| Compound | Space group | System | Functional | Volume [Å³ per atom] | expt. |
|---|---|---|---|---|---|
| Ti6Ge | P21/m | - | DFT-r2SCAN | 16.6 | - |
| RhHfO2(BO3) | P-421m | - | DFT-r2SCAN | 12.0 | - |
| AlMn2CuTe4 | I-42m, tetragonal | - | DFT-r2SCAN | 29.3 | - |
| Sn4Si | P-1 | - | DFT-r2SCAN | 31.7 | - |
| Ag2InAs | Pmm2 | - | r2SCAN+rVV10 | 22.6 | - |
| PoTeSe | P21/m, monoclinic | - | rev-vdW-DF2 | 31.1 | - |
| TeS7 | P212121 | - | r2SCAN+rVV10 | 27.9 | - |
| KGe2N3 | Cmc21, orthorhombic | - | DFT-r2SCAN | 13.1 | - |
| Al3V2O8 | P21 | - | DFT-HSE06 | 9.1 | - |
| Ba2AgAu6 | Pm | - | DFT-r2SCAN | 25.2 | - |
| trinickel tetrasulfide (Ni3S4) | Fd-3m, cubic | - | DFT-r2SCAN | 14.9 | volume = 15.10 Å³/atom (diffraction) |
| Y2WN4 | Fd-3m | no spin | DFT-r2SCAN | 14.2 | - |
| Ba4La2HfTi5H6O12 | P-3m1 | - | DFT-r2SCAN | 13.2 | - |
| lithium nickel dioxide (LiNiO2) | I41/amd, tetragonal | - | r2SCAN+U | 8.3 | - |
| Ga3O4 | C2/m, monoclinic | - | DFT-r2SCAN | 11.4 | - |
| RuZr2O6 | P42/mnm, tetragonal | - | DFT-r2SCAN | 12.2 | - |
| Zn2OTe | P21, monoclinic | - | r2SCAN+rVV10 | 20.4 | - |
| Co3Mn2NbB3 | Pmma, orthorhombic | - | DFT-r2SCAN | 10.0 | - |
| Ba2MnF7 | C2/m | - | r2SCAN+U | 15.8 | - |
| AlBO2 | Pmmn, orthorhombic | - | DFT-HSE06 | 8.4 | - |
| TaSiN3 | Pmn21, orthorhombic | - | DFT-r2SCAN | 11.6 | - |
| Mn2TiK4As4 | I-42m, tetragonal | - | r2SCAN+rVV10 | 26.8 | - |
| Ru2NdO5 | Pnma, orthorhombic | - | DFT-r2SCAN | 11.5 | - |
| Ni3C2 | P-3m1, trigonal | - | DFT-r2SCAN | 8.9 | - |